Calculations on ordered ThSe$_{1.5}$S$_{0.5}$ [P2$_1$/m, monoclinic] with HSE06 with spin-orbit coupling yield a difference between the direct and fundamental band gaps (HSE06+SOC) of 0.00 eV and an E$_g$(HSE06) − E$_g$(HSE06+SOC) of 0.20 eV.

Calculations on CrTiO4 [Pmmm] with r2SCAN+U yield an E$_f$ of -2.64 eV per atom.

With r2SCAN, we obtain for NpRhIrGaSi [P4/nmm, tetragonal] a computed band gap of 0.00 eV.

Calculations on Ag2HgSiSe4 [I-42m] with HSE06+D3 yield a volume of 24.7 Å3/atom.

With r2SCAN+U, with Eu²⁺ and U = 5 eV, we obtain for EuZr(BO$_3$)$_2$ [P6$_3$/m, hexagonal] an energy position of the first unoccupied 4f state from r²SCAN+U of 13.2 eV and a r2SCAN+U energy of the highest occupied 4f state of 2.4 eV.

With r2SCAN+rVV10, we obtain for Ca$_2$NI [R-3m, rhombohedral] a volume of 22.4 Å3/atom.

With r2SCAN, we obtain for MgMnTiVO6 [P1] a largest site-resolved magnetic moment of 3.94 μB, a saturation magnetization of 0.00 T and an energy advantage of parallel spin alignment over the best alternative arrangement of -8 meV per magnetic atom.

With r2SCAN+U, we obtain for BiMnTeO6 [C2/c] (remark: the magnetic order is undecided) a total magnetic moment per atom of 0.44 Bohr magnetons per atom.

With r2SCAN+U, we obtain for ZnFeRhO4 [Imma] a total magnetic moment per atom of 0.00 Bohr magnetons per atom.

With r2SCAN, we obtain for HfTaCo$_4$Al$_2$ [R-3m, rhombohedral] a largest site-resolved magnetic moment of 1.04 μB, a saturation magnetization of 0.33 T, an absolute DOS spin polarization at E$_F$ of 100 % and an energy advantage of parallel spin alignment over the best alternative arrangement of 12 meV per magnetic atom.

With r2SCAN, we obtain for Hf$_2$Zr$_2$Ga$_3$ [P6/mmm, hexagonal] a total magnetic moment per atom of 0.00 Bohr magnetons per atom.

Calculations on KLiSiF$_6$ [P6$_3$mc, hexagonal] with r2SCAN0 yield a computed smallest direct band-gap energy E$_g$,dir of 11.59 eV, a D$_{calc}$ of 2.79 g/cc and an energy relative to competing phases of 41 meV per atom.

Calculations on YPtIn$_4$ [Cmcm, orthorhombic] with r2SCAN yield a D$_{calc}$ of 8.93 g/cc, an energy relative to competing phases of 39 meV per atom, a cohesive energy of 3.83 eV per atom and a D(E$_F$) of 0.23 per eV per atom.

With PBE, we obtain for Ti$_4$Nb$_3$Ga [P4/mmm, tetragonal] a total magnetic moment per atom of 0.00 Bohr magnetons per atom.

With HSE06, we obtain for Tl$_2$Te$_3$ [Cc, monoclinic] a computed smallest direct band-gap energy E$_g$,dir of 1.22 eV. Experiment gives Tl2Te3 (C2/c) a band gap of 0.7 eV (single crystal, conductivity and Hall effect).

Calculations on Sn$_2$SiO$_4$ [C2/c, monoclinic] with r2SCAN+U yield a total magnetic moment per atom of 0.00 Bohr magnetons per atom.